Computed values

TaNb3C3 (tantalum niobium carbide) [R3m], +1.5% (0001) biaxial strain by MACE-MPA-0 (machine-learned potential) => volume 12.7 Å³ per atom
Li2SbNbO6 [R-3], uniaxial [0001] strain of +1.5%, laterally clamped by MACE-MPA-0 (machine-learned potential) => energy relative to the unstrained cell 1.851 meV/atom, uniaxial stress, positive in tension 3.511 GPa
BaSrTi2O6 (barium strontium titanium oxide) [Amm2], +1% biaxial strain parallel to (010), zero out-of-plane strain by rev-vdW-DF2 => electron effective mass 0.67 electron masses
InGaP2 (indium gallium phosphide) [P3m1] by HSE06@PBE => theoretical band gap 1.35 eV; vs experiment: Ga0.5In0.5P (alloy, F-43m): band gap 1.92 eV (298 K, totally disordered alloy, near 1:1 Ga:In)
tetragonal Ru2Ge3, -0.75% (001) biaxial strain by r2SCAN meta-GGA => electron effective mass 2.00 electron masses
P2TeSe [R-3m] by optB88-vdW (remark: without LO-TO splitting) => highest zone-center phonon 250 cm⁻¹
Cu3Au-type Pt3Zn by RPBE (remark: doubtful) => density of states within about 0.2 eV of the Fermi level 0.828 states/eV per atom
Pt2Pd2GeSi3 [Pm], uniaxial strain ε = -3.6% along [100] by r2SCAN meta-GGA => density of states within about 0.2 eV of the Fermi level 0.260 states/eV per atom, energy relative to the unstrained cell 12.89 meV/atom, uniaxial stress, positive in tension -7.845 GPa
FeNi5O6 (iron nickel oxide) [C2/m] by SevenNet-0 (machine-learned potential) (remark: not the ground state) => shear modulus (Hill average) 71.93 GPa, Young's modulus (Hill average) 182.4 GPa
Mn2GaAl2Ge (manganese gallium aluminum germanide) [P4mm], +0.8% (001) biaxial strain by MACE-MPA-0 (machine-learned potential) => energy relative to the unstrained cell 0.893 meV/atom, mean in-plane stress, positive in tension 1.188 GPa
RbAuSe [Cmcm], +2.4% biaxial strain in the (100) plane, other dimensions held by GW (G₀W₀@PBEsol) => theoretical smallest direct gap 3.149 eV
Li6NBr3 [Fm-3m] by PET-OMat-S (machine-learned potential) => volume 18.2 Å³ per atom; vs experiment: volume 17.59 Å³/atom (diffraction)
Mg3Zn2O5 (magnesium zinc oxide) [R-3m], pressurized to 2 GPa by GGA-PBE => hole mass (harmonic mean over directions) 1.191 m_e
NaFeO2 (sodium iron oxide) [R-3m], uniaxial strain ε = +0.8% along [0001] by r2SCAN meta-GGA => largest spin moment on one atom 3.852 μB; vs experiment: unstrained NaFeO2 (β, Pna21): ordered moment 4.2 μB (for Fe, 290 K)
intermetallic Ag5InSn2 [Pmm2] by GGA-PBE => density of states within about 0.2 eV of the Fermi level 0.288 states/eV per atom
Al3B5N8 [Pmm2], pressurized to 1 GPa by rev-vdW-DF2 => lattice constant a 2.701 Å, lattice constant b 6.113 Å, lattice constant c 9.687 Å, density 2.564 g/cm³, mean distance to the nearest neighbour 1.524 Å
B2NP [P3m1], uniaxial strain ε = +3% along [0001] by PET-OMat-S (machine-learned potential) => volume 9.0 Å³ per atom
BaAl2TiO6 [I-42m] by GGA-PBEsol => formation energy -2.76 eV per atom
Si5Ge7 [C2] by PET-OMat-S (machine-learned potential) => shear modulus (Hill average) 47.92 GPa, Young's modulus (Hill average) 114.2 GPa, Poisson's ratio (Hill average) 0.191, Vickers hardness (empirical estimate) 7.235 GPa, longitudinal speed of sound in a polycrystal 5.309 km/s, transverse speed of sound in a polycrystal 3.280 km/s
cubic BP by GW (G₀W₀@PBE) => theoretical band gap 1.98 eV; vs experiment: band gap 2.0 eV (adamantine, 300 K)
Nb3CN2 [P-3m1] by GGA-PBEsol => volume 10.7 Å³ per atom
MgCuO2 [P3m1] by PET-OMat-S (machine-learned potential) => lowest optical phonon at the zone centre (negative if imaginary) 98.37 cm⁻¹
Cs2PbSnI6 (cesium lead tin iodide) [P4/m] by GGA-PBEsol => volume 46.3 Å³ per atom
GeSb2Te4 [R-3m], +1.5% biaxial strain in the (10-10) plane by GGA-PBEsol (remark: doubtful) => density of states within about 0.2 eV of the Fermi level 0.338 states/eV per atom
In3P2As [P3m1], +1.5% biaxial strain parallel to (0001), zero out-of-plane strain by HSE06@PBE => theoretical band gap 0.88 eV
MgZn2O3 [P3m1] by r2SCAN meta-GGA => electron effective mass 0.26 electron masses
cubic SrCoO3, -2.4% (001) biaxial strain by GGA-PBE => density of states within about 0.2 eV of the Fermi level 0.659 states/eV per atom, spin polarisation near the Fermi level -74.00 %, largest spin moment on one atom 1.808 μB, energy relative to the unstrained cell 6.679 meV/atom, mean in-plane stress, positive in tension -4.639 GPa; vs experiment: SrCoO3 (cubic perovskite, Pm-3m): ordered moment 2.5 μB (single crystal, for Co, high-pressure synthesis)
Rb3MnF5 (rubidium manganese fluoride) [P4/mbm] by PBE+U => lattice constant a 7.515 Å, lattice constant c 6.761 Å
4H-ZnS [P63mc] by GW (G₀W₀@PBE) => theoretical smallest direct gap 3.372 eV; vs experiment: band gap 3.85 eV (4H)
SiO2 [P6322] by BLYP => volume 16.7 Å³ per atom; vs experiment: SiO2 (P3221): volume 12.58 Å³/atom (298 K, diffraction)
YRu3SnSi (yttrium ruthenium tin silicide) [P-6m2], +3.6% (0001) biaxial strain by GGA-PBE => volume 18.8 Å³ per atom
RuOCl2, freestanding sheet by PET-MAD-S 1.6 (machine-learned potential) (remark: without LO-TO splitting) => highest zone-center phonon 852 cm⁻¹